Simulation summary

Fe2Ni3 [R-3m] by MACE-MPA-0 (machine-learned potential) → volume 11 Å³ per atom
CoNiO4 [P2/m] by PBE+D3(BJ) → volume 10 Å³ per atom
SnSiC₂ [P4̄m2, No. 115] by MACE-MPA-0+D3(BJ) (machine-learned potential) → volume 13 Å³ per atom
ZrTa₂C₃ [I4/mmm, No. 139] by MACE-MPA-0 (machine-learned potential) → volume 12 Å³ per atom
GeSc2SeTe3 [Imm2] by SevenNet-l3i5 (machine-learned potential) → volume 28 Å³ per atom
Al₂TeSe [P6̄m2, No. 187] by PBE+D3(BJ) → volume 27 Å³ per atom
CsKPdCl₄ [Imma, No. 74] by GGA-PBEsol → volume 32 Å³ per atom
Ge4TeS3 [Pm-3m] by MACE-MPA-0 (machine-learned potential) → volume 22 Å³ per atom
Si₄Sn₃Ge [Pm, No. 6] by GGA-PBE → volume 26 Å³ per atom
PtNiSi₂ [Pmc2₁, No. 26] by MACE-MPA-0 (machine-learned potential) → volume 14 Å³ per atom
Cs2NaCoF6 [R-3m] by GGA-PBEsol → volume 17 Å³ per atom
InAlPSb [Pm, No. 6] by r²SCAN → volume 27 Å³ per atom
Sr₃ZrHfTiO₉ [Amm2, No. 38] by DFT-LDA → volume 13 Å³ per atom
GeSiCSn [P3m1, No. 156] by GGA-PBE → volume 19 Å³ per atom
Au by GGA-PBEsol → volume 17 Å³ per atom [expt.: volume = 16.96 Å³/atom (diffraction)]
LaLu₅ScAlO₁₂ [Cm, No. 8] by MACE-MPA-0+D3(BJ) (machine-learned potential) → volume 13 Å³ per atom
Si5Ge3 [P-43m] by GFN1-xTB (tight binding) → volume 23 Å³ per atom
orthorhombic tridymite (SiO₂) [C222₁, No. 20] by Tersoff (force field) → volume 16 Å³ per atom [expt.: volume = 15.08 Å³/atom (diffraction)]
Rb2NaAgTi2O6 [C2] by LDA+U → volume 14 Å³ per atom
MoPt2-type VNi₂ by r²SCAN → volume 11 Å³ per atom [expt.: volume = 11.57 Å³/atom (diffraction)]
SnGeSi₄O₁₂ [C222, No. 21] by GGA-PBEsol → volume 15 Å³ per atom
BaSrHf₂O₆ [P4/mmm, No. 123] by GGA-PBE → volume 14 Å³ per atom
wurtzite BP by r²SCAN+D4 → volume 12 Å³ per atom [expt.: BP (F-43m): volume = 11.77 Å³/atom (diffraction)]
SrCaTiSnO₆ [I4̄, No. 82] by MACE-MPA-0 (machine-learned potential) → volume 13 Å³ per atom